DFT results

BiInS₃ in #11, (100) face by r²SCAN+rVV10 → surface energy γ 0.35 J/m²
Ce2NdNi9 in R-3m by r2SCAN → theoretical density 9.22 g/cm^3, energy relative to the most stable decomposition products 1 meV per atom, N(E_F) 0.90 per eV per atom
VO₂(B) by r²SCANh → computed band-gap energy 0.37 eV [measured: band gap = 0.6 eV (give or take 0.1, in a phase that strain holds, at an unstated temperature, by infrared spectroscopy and ellipsometry, on a twinned crystal)]
NaFeN in P63mc by r2SCAN → volume per atom 14.2 A^3/atom